[rigid-ion Morse (force field)] ordered Mg₀.₅Zn₀.₅O in Pm, no. 6, -0.5% biaxial strain in the (001) plane: volume = 9.2 Å³/atom
[AM05] ordered Hf₀.₂₅Zr₀.₇₅O₂ in P4̄m2, no. 115, +2.25% biaxial strain in the (100) plane: volume = 11.4 Å³/atom
[LDA] AlCoMnNb in F4̄3m, no. 216, -1.5% biaxial strain in the (001) plane: volume = 12.2 Å³/atom
[PBE+D3(BJ)] SnZrSe₄ in C2/m, no. 12, +1% uniaxial strain along [001]: volume = 25.2 Å³/atom
[PBE] ordered Hf₀.₄Ti₀.₆O₂ in R3̄m, no. 166: volume = 10.0 Å³/atom
[SevenNet-0 (machine-learned potential)] tetragonal BaO2 in I4/mmm: volume = 17.4 Å³/atom; vs observed: volume = 16.33 Å³/atom (diffraction)
[PBE] In₃Cu₄ScO₈ in C2/m, no. 12, +0.8% biaxial strain in the (001) plane: volume = 14.0 Å³/atom
[r²SCAN] Ti₂SiGeO₈ in Imm2, no. 44, -2% biaxial strain in the (001) plane: volume = 9.3 Å³/atom
[PBE] Sc₂YN₃ in Cmcm, no. 63: volume = 12.6 Å³/atom
[PET-MAD-S 1.6 (machine-learned potential)] ordered Al₀.₇₅Ga₀.₂₅Bi in P4̄3m, no. 215, +0.5% biaxial strain in the (001) plane: volume = 32.5 Å³/atom
[PBEsol] ordered Fe₂Sb₀.₅As₀.₅ in P4mm, no. 99, -2.4% biaxial strain in the (110) plane: volume = 13.3 Å³/atom
[PBE] Sr₄AsNbO₈ in C2/m, no. 12: volume = 15.2 Å³/atom
[LDA] titanium diselenide (TiSe₂) in Pa3̄, no. 205, at 2 GPa: volume = 19.3 Å³/atom; vs observed: TiSe2 (P-3m1) at ambient pressure: volume = 21.80 Å³/atom (diffraction)
[PBE] ZnPbSe₂ in P3m1, no. 156: volume = 30.8 Å³/atom
[PBE] Ti₂HfSrBa₂O₉ in Cmmm, no. 65, -2% biaxial strain in the (001) plane: volume = 13.0 Å³/atom
[PBEsol] Ge3Si3N8 in R-3m, +3.6% uniaxial strain along [1-100]: volume = 9.3 Å³/atom